ordered In0.25Ga0.75As (space group P-4m2)
functional: GFN1-xTB (tight binding)
V/N: 24.4 Å³/atom

AuIn intermetallic (space group R-3m)
functional: revPBE
theoretical energy gap: 0.00 eV
observed: AuIn (phase not stated): band gap = 0 eV (a metal, no gap)

LiAlNb2O6 (lithium aluminum niobium oxide) (space group Pmm2)
functional: DFT (r2SCAN)
V/N: 11.5 Å³/atom

ordered In0.5Ga0.5Sb (space group P3m1), -2% uniaxial strain along [1-100]
functional: DFT-PBE
mean lateral strain ε_lat: 0.496 %

ordered AlAs0.75Sb0.25 (space group Amm2)
functional: DFT-PBE
me*: 0.11 m_e

Ga6PN5 (space group P31m)
functional: PET-OMAD-S (machine-learned potential)
stiffness matrix element C44: 73.47 GPa
νH: 0.258
estimated Vickers hardness (empirical correlation): 13.53 GPa
speed of sound (longitudinal, polycrystalline): 6.939 km/s
transverse acoustic velocity vT in polycrystalline form: 3.962 km/s
Debye temperature derived from elastic moduli: 563.5 K

cesium hexabromoselenate (space group Fm-3m), -2.4% uniaxial strain along [111]
functional: PBE+D3
strain energy: 1.485 meV per atom
uniaxial tensile stress (negative in compression): -0.546 GPa

LiMg6GaO8 (lithium magnesium gallium oxide) (space group P4/mmm), +2% uniaxial strain along [110]
functional: MS2
me*: 0.42 m_e

Hf2NbO6 (hafnium niobium oxide) (space group P-3m1)
functional: DFT-PBEsol
enthalpy of formation: -3.13 eV/atom

wurtzite indium antimonide, +1% biaxial strain in the (0001) plane
functional: TPSS
V/N: 36.5 Å³/atom
observed: unstrained InSb (F-43m): volume = 33.85 Å³/atom (diffraction)

HfSi3C4 (space group P3m1), at 20 GPa
functional: DFT (r2SCAN)
orientationally averaged effective hole mass (harmonic average): 2.357 m_e

Rb2PbO3 (rubidium lead oxide) (space group Cmc2_1), -3% biaxial strain in the (001) plane
functional: DFT-PBE
maximum first-shell bond length around oxygen: 2.226 Å
(001) out-of-plane strain: 1.232 %